Q: What does DFT (LDA) give for TiCo<sub>2</sub>As<sub>2</sub> (space group P-3m1)?
A: The calculated band gap is 0.00 eV.

Q: What does hybrid DFT (HSE06) give for TaNbO<sub>5</sub> (space group Cm)?
A: The calculated band gap is 4.39 eV.

In the lab, unstrained MgSiAs2 (I-42d) shows a band gap of 1.83 eV.
Q: What does hybrid DFT (HSE06) give for chalcopyrite MgSiAs<sub>2</sub> (sheared by +1.5% between the [100] and [001] axes)?
A: The calculated band gap is 1.83 eV.

Task: estimate the TASK result for AgPb2As3 (space group Cc) (on the lattice of AgGe2As3).
Answer: calculated band gap 0.00 eV

Task: estimate the optPBE-vdW result for Pt<sub>2</sub>NiAl<sub>3</sub> (space group P4/mmm).
Answer: calculated band gap 0.00 eV

Task: estimate the M06-SX result for RhAgCuAl<sub>5</sub> (space group P3m1).
Answer: calculated band gap 0.00 eV